crystal	symmetry	system	theory	result	observed
Ta3N5	Cmcm	-3% uniaxial strain along [001]	mTASK	calculated Eg (direct) 2.097 eV	-
Sc₃GaSe₃S₃	R3	-	PBE0	calculated Eg (direct) 2.981 eV	-
Pb2TiO4	I4/mmm	on the lattice of Ca2TiO4	hybrid DFT (HSE06)	calculated Eg (direct) 2.193 eV; hole effective mass mh* harmonically averaged over directions 0.373 m0	-
Zr₃S₂Se₄	P3m1	-	HSE06+D3(BJ)	calculated Eg (direct) 1.716 eV	-
Ga₆PAs₅	C2	uniaxial strain ε = +3% along [100]	QSGW	calculated Eg (direct) 1.709 eV	-
C₂H₅F₆N₂Bi	P2₁/c	using the C₂H₅F₆N₂Sb cell parameters	PBE0	calculated Eg (direct) 5.238 eV	-
InAl5P2As4	P3m1	at 1.5 GPa	hybrid DFT (HSE06)	calculated Eg (direct) 2.009 eV; hole effective mass mh* harmonically averaged over directions 0.311 m0	-
C₁₄H₈Se₂	P2₁/c	under 3 GPa pressure	HSE06+D3	calculated Eg (direct) 3.015 eV	-
monoclinic Ba₂BiTaO₆	-	+1.5% strain along [001], no Poisson relaxation	GLLB-SC	calculated Eg (direct) 4.316 eV	Ba2BiTaO6 (R-3): band gap 3.2 eV (film, 40 nm, optical absorption)
Ti2Se5S	Pm	-	HSEsol	calculated Eg (direct) 0.752 eV	-
Sn₂BiScSe₂S₃	Cm	+2.4% (001) biaxial strain	OFR2	calculated Eg (direct) 0.821 eV	-
SnGeSeTe	Pm	-1.5% (001) biaxial strain	r2SCAN+rVV10	calculated Eg (direct) 0.719 eV	-
cotunnite HfO₂	Pnma	uniaxial strain ε = +1% along [010]	LDA (VWN)	calculated Eg (direct) 3.432 eV	unstrained HfO2 (phase not stated): smallest direct gap 5.9 eV
CsSe₃	P1̄	using the CsS₃ cell parameters	r2SCANh	calculated Eg (direct) 1.212 eV	-
C₁₆H₄I₄N₄	P1̄	under 1.5 GPa pressure	DFT (r2SCAN)	calculated Eg (direct) 1.349 eV	-
C₈H₇SbO₂	P2₁	-	r2SCAN+D3(BJ)	calculated Eg (direct) 2.433 eV	-